Calculated properties

With r2SCAN+D3(BJ)-ATM, we obtain for Mg2Pt2ZnIn in P-4m2 (at 2 GPa) a V/N of 19.2 A^3/atom.
With PET-OMAD-S+D3(BJ) (machine-learned potential), we obtain for C5H7N11O6 in P-1 (at 4 GPa) a V/N of 8.3 A^3/atom. Experiment gives C5H7N11O6 (P-1) at ambient pressure a volume of 9.97 Å³/atom (150 K, diffraction).